First-principles data

normal spinel Mg2TiO4 (Fd-3m), at 5 GPa by DFT-PBEsol => lattice constant a 8.298 Å, mass per unit volume 3.731 g cm⁻³, mean nearest-neighbour distance 1.892 Å, smallest first-neighbour distance of oxygen 1.826 Å, maximum distance from O to its first-shell neighbors 1.826 Å, relative volume variation -2.892 %; vs lab value: Mg2TiO4 (Fd-3m) at ambient pressure: density 3.52 g/cm³ (single crystal, synthetic octahedral crystals, specific gravity); Mg2TiO4 (spinel, Fd-3m) at ambient pressure: a = 8.441 Å (polycrystal, quenched from 1200 C)
MgLuIn$_3$Tl$_3$ (#115), (001) in-plane biaxial strain of +1% by DFT-PBEsol => lattice constant a 4.585 Å, length of lattice vector c 9.410 Å, mass per unit volume 9.713 g cm⁻³, mean nearest-neighbour distance 3.242 Å, smallest first-neighbour distance of thallium 3.242 Å, maximum distance from Tl to its first-shell neighbors 3.313 Å
Zn$_4$Se$_3$Te (#8) by DFT-PBE => lattice constant a 13.71 Å, b 4.142 Å, length of lattice vector c 7.163 Å, mass per unit volume 5.192 g cm⁻³, mean nearest-neighbour distance 2.503 Å, angle β between the conventional lattice vectors a and c 100.1 °
Fe$_3$Cu$_3$Se$_4$ (#8) by DFT-PBEsol => lattice constant a 9.111 Å, b 8.625 Å, length of lattice vector c 4.115 Å, mass per unit volume 6.929 g cm⁻³, mean nearest-neighbour distance 2.360 Å, angle β between the conventional lattice vectors a and c 92.43 °
CoNiGeSi (#4), (001) in-plane biaxial strain of +1% by DFT-PBEsol => lattice constant a 4.550 Å, b 4.571 Å, length of lattice vector c 4.473 Å, mass per unit volume 7.796 g cm⁻³, mean nearest-neighbour distance 2.344 Å, smallest first-neighbour distance of cobalt 2.307 Å
CuSbSe$_2$ (copper antimony diselenide) (#160) by DFT-PBE (remark: doubtful) => lattice constant a 4.126 Å, length of lattice vector c 21.63 Å
In$_3$N$_2$As (#44), (001) in-plane biaxial strain of -2% by DFT-PBEsol => lattice constant a 3.659 Å, b 11.14 Å, length of lattice vector c 5.493 Å, mass per unit volume 6.638 g cm⁻³, mean nearest-neighbour distance 2.233 Å, smallest first-neighbour distance of arsenic 2.579 Å
Ca2Zn3O5 (Immm), at 4 GPa by DFT-PBE => lattice constant a 3.149 Å, b 4.182 Å, length of lattice vector c 18.14 Å, mass per unit volume 4.953 g cm⁻³, mean nearest-neighbour distance 2.079 Å
Ta$_6$GeSi (#200) by DFT (r2SCAN) => lattice constant a 5.127 Å, mass per unit volume 14.62 g cm⁻³, mean nearest-neighbour distance 2.622 Å, smallest first-neighbour distance of germanium 2.871 Å, maximum distance from Ge to its first-shell neighbors 2.871 Å
Ga$_3$AlP$_3$As (#8) by DFT-PBEsol => lattice constant a 12.90 Å, b 3.891 Å, length of lattice vector c 6.735 Å, mass per unit volume 4.032 g cm⁻³, mean nearest-neighbour distance 2.365 Å, angle β between the conventional lattice vectors a and c 100.1 °
MoMn$_3$Cu$_2$C (#227) by DFT-PBE => lattice constant a 11.00 Å
CdZnO2 (P3m1), +3% biaxial strain in the (0001) plane by DFT (r2SCAN) => lattice constant a 3.497 Å, length of lattice vector c 10.90 Å, mass per unit volume 6.034 g cm⁻³, mean nearest-neighbour distance 2.053 Å, smallest first-neighbour distance of zinc 1.955 Å, maximum distance from Zn to its first-shell neighbors 2.075 Å
Pt$_2$SSe$_3$, atomically thin sheet by DFT-PBE => lattice constant a 3.702 Å, b 6.414 Å, mean nearest-neighbour distance 2.470 Å, z$_{max}$ − z$_{min}$ of the atomic positions 2.693 Å, smallest first-neighbour distance of platinum 2.415 Å, maximum distance from Pt to its first-shell neighbors 2.544 Å
Si$_3$C (#160), at a pressure of 15 GPa by DFT-PBEsol => lattice constant a 3.134 Å, mass per unit volume 3.138 g cm⁻³, mean nearest-neighbour distance 1.961 Å, smallest first-neighbour distance of silicon 1.861 Å, maximum distance from Si to its first-shell neighbors 2.276 Å, relative volume variation -10.26 %
GeSiCSn (#25) by DFT-PBE => lattice constant a 3.269 Å, b 4.008 Å, length of lattice vector c 5.637 Å, mass per unit volume 5.203 g cm⁻³, mean nearest-neighbour distance 2.135 Å
alpha-Si3N4 (P31c), -3.6% biaxial strain in the (0001) plane by DFT-PBEsol => lattice constant a 7.491 Å, length of lattice vector c 5.766 Å, mass per unit volume 3.325 g cm⁻³, mean nearest-neighbour distance 1.705 Å, smallest first-neighbour distance of silicon 1.691 Å, maximum distance from Si to its first-shell neighbors 1.736 Å; vs lab value: unstrained Si3N4 (α, P31c): a = 7.766 Å, density 3.18 g/cm³ (ceramic, sintered)
WPO$_5$ (#62) by DFT-PBEsol => lattice constant a 11.23 Å, b 5.323 Å, length of lattice vector c 6.642 Å, mass per unit volume 4.933 g cm⁻³, mean nearest-neighbour distance 1.624 Å, smallest first-neighbour distance of oxygen 1.524 Å; vs lab value: a = 11.188, b = 5.228, c = 6.558 Å (single crystal, single-crystal X-ray diffraction at room temperature, on the paper's own axes)
Pb$_2$SnTiO$_6$ (#25) by DFT-PBE => lattice constant a 3.875 Å, b 7.747 Å, length of lattice vector c 4.958 Å, mass per unit volume 7.553 g cm⁻³, mean nearest-neighbour distance 2.042 Å, smallest first-neighbour distance of titanium 1.736 Å
Ni$_2$GeSi (#31), (010) in-plane biaxial strain of +2% by DFT-PBE => lattice constant a 3.471 Å, b 5.229 Å, length of lattice vector c 5.847 Å, mass per unit volume 6.827 g cm⁻³, mean nearest-neighbour distance 2.329 Å, smallest first-neighbour distance of germanium 2.366 Å
WMoO$_6$ (#99) by DFT-PBEsol => lattice constant a 5.304 Å, length of lattice vector c 3.963 Å, mass per unit volume 5.596 g cm⁻³, mean nearest-neighbour distance 1.817 Å, smallest first-neighbour distance of oxygen 1.717 Å, maximum distance from O to its first-shell neighbors 1.900 Å
SnO$_2$ (tin dioxide) (#155) by DFT-PBE => lattice constant a 9.508 Å, length of lattice vector c 9.307 Å, mass per unit volume 3.091 g cm⁻³, mean nearest-neighbour distance 1.962 Å, smallest separation between any tin atom and another atom 1.956 Å; vs lab value: SnO2 (cassiterite, P42/mnm): density 6.99 g/cm³ (pure material)
VSnSe$_4$ (#156), (0001) in-plane biaxial strain of -3% by PBE+D3(BJ) => lattice constant a 3.535 Å, length of lattice vector c 12.18 Å, mass per unit volume 6.115 g cm⁻³, mean nearest-neighbour distance 2.588 Å, smallest first-neighbour distance of selenium 2.519 Å, maximum distance from Se to its first-shell neighbors 2.656 Å
HfZr (#65), at a pressure of 3 GPa by DFT-PBE => lattice constant a 3.174 Å, b 5.253 Å, length of lattice vector c 5.267 Å, mass per unit volume 10.20 g cm⁻³, mean nearest-neighbour distance 3.069 Å, smallest first-neighbour distance of hafnium 3.069 Å
Hf$_2$ZrTi$_3$H$_6$ (#6) by DFT-PBE => lattice constant a 5.665 Å, b 3.121 Å, length of lattice vector c 7.766 Å, mass per unit volume 7.255 g cm⁻³, mean nearest-neighbour distance 1.918 Å, angle β between the conventional lattice vectors a and c 94.61 °
Mn2SSe (C222) by DFT-PBE => lattice constant a 5.577 Å, b 5.671 Å, length of lattice vector c 5.677 Å, mass per unit volume 4.085 g cm⁻³, mean nearest-neighbour distance 2.413 Å, smallest first-neighbour distance of manganese 2.382 Å
Na$_5$LiS$_6$ (#38), (001) in-plane biaxial strain of -1.5% by DFT-PBE => lattice constant a 5.237 Å, b 12.93 Å, length of lattice vector c 7.647 Å, mass per unit volume 2.015 g cm⁻³, mean nearest-neighbour distance 2.498 Å, smallest first-neighbour distance of lithium 2.780 Å
Mg$_2$PBr (#166) by DFT-PBE => lattice constant a 3.936 Å, length of lattice vector c 19.55 Å, mass per unit volume 3.029 g cm⁻³, mean nearest-neighbour distance 2.694 Å
Nb3Mo2CN4 (Amm2), -1.5% biaxial strain in the (001) plane by DFT-PBE => lattice constant a 2.812 Å, b 2.895 Å, length of lattice vector c 25.63 Å, mass per unit volume 8.574 g cm⁻³, mean nearest-neighbour distance 2.190 Å, smallest first-neighbour distance of molybdenum 2.179 Å
Ag2MgHgAs2S6 (P1), -1.5% uniaxial strain along [100] by DFT (r2SCAN) => lattice constant a 6.456 Å, b 6.583 Å, length of lattice vector c 7.795 Å, mass per unit volume 4.897 g cm⁻³, mean nearest-neighbour distance 2.345 Å, smallest first-neighbour distance of sulfur 2.239 Å
FeCo$_3$ (#65) by DFT-PBEsol => lattice constant a 4.939 Å, b 6.951 Å, length of lattice vector c 2.478 Å, mass per unit volume 9.084 g cm⁻³, mean nearest-neighbour distance 2.466 Å, smallest first-neighbour distance of cobalt 2.466 Å
MoFeB$_2$ (#26), (100) in-plane biaxial strain of -2% by DFT-PBEsol => lattice constant a 3.023 Å, b 4.240 Å, length of lattice vector c 5.556 Å, mass per unit volume 8.089 g cm⁻³, mean nearest-neighbour distance 1.982 Å, smallest first-neighbour distance of molybdenum 2.233 Å
TiRuO3 (R3c), at 5 GPa by DFT (r2SCAN) => lattice constant a 4.830 Å, length of lattice vector c 14.94 Å, mass per unit volume 6.498 g cm⁻³, mean nearest-neighbour distance 1.953 Å, smallest first-neighbour distance of titanium 1.933 Å, maximum distance from Ti to its first-shell neighbors 2.093 Å